We ran DFT (PBE) on SnTh2 (I4/mcm) and found that its ρ is 10.34 g/cm³, its energy above the lowest-energy combination of other phases is 5 meV/atom, its cohesive energy is 5.69 eV/atom and its N(EF) is 0.78 per eV per atom.

We ran VASP (PBEsol with hybrid band edges) on P-doped CdTe (10^17.4 cm⁻³) grown at 420 °C with an anion share of 0.2 and found that its log₁₀(p/cm⁻³) is 16.71, its thermal ionisation energy of the acceptor is 0.0498 eV and its μ − μ_sat is 0.215 eV.

When PrRu2B2 (Fddd) is calculated with r2SCAN meta-GGA (remark: 4f moments left out), the net magnetic moment μ is 0.00 μB per atom.

When the (100) surface of Au2Al (Fm-3m) is calculated with r²SCAN+rVV10, the vacuum work function is 4.44 eV.

When BiLu3O16V4 (P-4m2) is calculated with r2SCAN meta-GGA, the ρ is 6.29 g/cm³, the energy above the lowest-energy combination of other phases is 10 meV/atom and the cohesive energy is 6.26 eV/atom.

We ran r²SCAN+rVV10 on KLaBe4N4 (P4/nbm) and found that its net magnetic moment μ is 0.00 μB per atom.

We ran r2SCAN meta-GGA on HfLaMo3Ta5 (P4/nmm) and found that its net magnetic moment μ is 0.00 μB per atom.

When KO3V (Pbcm) is calculated with r2SCAN meta-GGA, the r2SCAN high-frequency relative permittivity is 3.15.

When AcRu2 (P63/mmc) is calculated with DFT (PBE), the formation energy is 0.07 eV/atom.

When B6Cs2O12Zr (R-3) is calculated with r²SCAN+rVV10, the net magnetic moment μ is 0.00 μB per atom.

We ran HSE06 hybrid DFT on Al3As2P (Cmc21) and found that its calculated smallest valence-to-conduction band separation at the same k-point is 2.75 eV.

When K2GeF6 (P63mc) is calculated with an estimate of Eu²⁺'s light (r²SCAN+U ΔSCF and a learned potential's force constants, scaled to measurement), the estimated Eem(Eu²⁺, 5d → 4f) is 3.47 eV.